Calculated properties

When Ca2AuSb (Fm-3m, #225) (at the lattice parameters of Sr2AuSb) is calculated with HSE06, the calculated Eg^dir is 0.255 eV.

We ran HSE06 on Sr4Mn4Sn3Ge (I4mm, #107) (remark: not the ground state) and found that its calculated bandgap is 0.00 eV.

When Mg4ZnS3Se2 (R3m, #160) (biaxially strained by +1% in the (0001) plane, cell otherwise fixed) is calculated with optPBE-vdW, the calculated bandgap is 2.06 eV.

We ran r²SCAN on Li2BaSe2 (P-3m1) and found that its effective mass of electrons is 0.63 mₑ.

When hawleyite (cadmium sulfide) (under biaxial strain of -0.5% in the (110) plane) is calculated with Stillinger-Weber (force field), the volume is 24.7 Å^3/atom. Experiment gives unstrained CdS (F-43m) a volume of 24.81 Å³/atom (diffraction).

We ran GGA-PBEsol on Pb3SnSe3Te (R3m, #160) and found that its bulk modulus B is 51 GPa.

We ran WC on CaMoB4 (P6/mmm, #191) and found that its formation enthalpy is -0.41 eV per atom.

When Mg3ZnSi2O8 (P-3m1, #164) is calculated with HSE06, the calculated Eg^dir is 6.100 eV.

We ran r²SCAN on Cd3Zn3S2Se4 (P3m1, #156) (uniaxial [1-100] strain of +0.8%) (remark: without LO-TO splitting) and found that its ω_max(Γ) is 320 cm⁻¹.

We ran r²SCAN+rVV10+SOC on Zr2MoRh (Fm-3m) and found that its formation enthalpy is -0.45 eV per atom.

When Mg2Sb2O7 (C2/m, #12) is calculated with HSEsol, the bulk modulus B is 97 GPa.

We ran MACE-MPA-0 (machine-learned potential) on hexagonal Mn3Sn and found that its frequency of the lowest Γ-point optical mode (negative values denote imaginary frequencies) is 73.99 cm⁻¹.